Calculations on a neutral Ga vacancy defect (site 2 of 2) in CdGa2Se2Te2 (No. 1) (cell size N_atoms = 35) with DFT-PBEsol (remark: doubtful) yield a calculated largest energy gap near the Fermi level of 0.414 eV.
Calculations on a neutral Ba vacancy (18-fold site) in Ba3Ga5 (P63/mmc) (32-atom cell) with HISS yield a DOS within ~0.4 eV of E_F of 0.306 states/eV per atom.
With PET-MAD-S 1.6 (machine-learned potential), we obtain for Sc5SiS4 (No. 87) a Hill shear modulus of 64.14 GPa, a modulus of elasticity (Hill average) of 155.5 GPa, a C11 of 196.0 GPa, a C12 of 45.40 GPa, a C13 of 25.25 GPa and a C33 of 226.5 GPa.
Calculations on a Cd dopant on an Al site (site 2 of 2) in intermetallic NbNiAl2 (No. 119) (x_Cd = 25%) with DFT-r2SCAN yield a unit cell dimension a of 3.872 Å, a lattice constant c of 8.092 Å, an avg. dopant–NN distance (12 neighbors) of 2.788 Å and a ΔV/V (per-atom volumes) of 4.364 %.
Calculations on an Al dopant on a Sn site in intermetallic TiPt6Sn (No. 123) (1 out of 4) with r2SCAN+SOC yield a DOS within ~0.4 eV of E_F of 0.387 states/eV per atom.
Calculations on a (10-10) slab of cesium strontium manganese bromide Cs2SrMnBr6 (No. 164) (13.3-Å-thick slab) with WC yield a largest single-site spin moment (m_max) of 4.513 μB.
With HISS, we obtain for a (001) slab of molybdenum silicide MoSi2 (No. 62) (16.7-Å-thick slab) (remark: doubtful: it includes the strain energy of another functional's geometry) a specific surface energy of 3.04 J/m².
Calculations on a freestanding sheet of tantalum molybdenum selenide TaMoSe4 (No. 8) (2-layer-thick film) with HSE06+D3(BJ) yield a calculated E_g of 0.21 eV.
Calculations on a Si dopant on an Al site in intermetallic HfRhPtAl (No. 119) (1 out of 8) with DFT-r2SCAN yield a substitution energy E_sub of 1.04 eV.
Calculations on a neutral Ne interstitial in K3YCl6 (R-3) (30-atom cell, from the pure elements) with DFT-PBEsol (remark: doubtful: the cell, or its vacuum, may be too small for this result) yield a ΔE_f of 0.24 eV.
Calculations on a neutral Sc vacancy (next to 3 C) in Sc8C3N (R-3m) (24-atom cell, from the pure elements) with DFT-PBEsol yield a ΔE_f of 4.47 eV.
With DFT (LDA), we obtain for a neutral Sr vacancy defect (9-fold site) in strontium arsenide Sr2As (No. 139) (cell size N_atoms = 30) (remark: doubtful) a net μ_spin per cell of 0.090 μB.
Calculations on intermetallic Fe3Co (100) (No. 129) (8.4-Å-thick slab) with EAM (force field) yield a specific surface energy of 1.84 J/m².
With DFT-PBEsol, we obtain for the (101) surface of Ti2TaNi2Al5 (P4/mbm) (3.6 Å film) a work function Φ of 4.04 eV.
With DFT-PBEsol, we obtain for intermetallic Fe3Ni4Ga (100) (No. 139) (5.3-Å-thick slab) a DOS within ~0.2 eV of E_F of 0.902 states/eV per atom, a spin polarization P close to the Fermi level of -60.58 % and a largest single-site spin moment (m_max) of 2.988 μB.
Calculations on intermetallic SrZnGa (100) (No. 44) (9.2-Å-thick slab) with DFT-HSE06 yield a work function Φ of 3.33 eV.
With MACE-MPA-0+D3(BJ) (machine-learned potential), we obtain for tetragonal PbTiO3 a V/N of 13.0 A^3/atom. Experiment gives it a volume of 12.68 Å³/atom (298 K, diffraction).
With r2SCAN+rVV10, we obtain for intermetallic Ni4MnFe3 (No. 139) (remark: doubtful: it relaxed to a cell whose proportions differ from the given one's by over 8%) a magnetization M of 1.92 μB per atom.
Calculations on Cd4SSe2Te (No. 38) with DFT-r2SCAN yield a hole effective mass (harmonic mean over directions) of 0.239 m_0.
With PBEsol+DMFT, we obtain for intermetallic Fe2Co2Ni (100) (No. 107) (3.7-Å-thick slab) a largest paramagnetic-state d-shell local moment at long times of 2.508 μB and a max. d-shell μ_inst of 2.744 μB.
With r2SCAN+rVV10, we obtain for In4Ga3AlSe8 (P-42m) a DOS within ~0.4 eV of E_F of 0.102 states/eV per atom.
Calculations on neutral Li on the Na site in sodium lithium actinium phosphide NaLi2AcP2 (No. 164) (54-atom cell, chemical potentials of the pure elements) with OFR2 (remark: doubtful: it includes the strain energy of another functional's geometry) yield a ΔE_f of -0.22 eV.
Calculations on a neutral Eu vacancy in Eu2PI (R-3m) (28-atom cell) with DFT-PBEsol yield a spin polarization P close to the Fermi level of 99.41 %, a net μ_spin per cell of 89 μB and a largest single-site spin moment (m_max) of 6.745 μB.
Calculations on Mg2VBr6 (C2/m) with rev-vdW-DF2 yield a largest single-site spin moment (m_max) of 2.616 μB.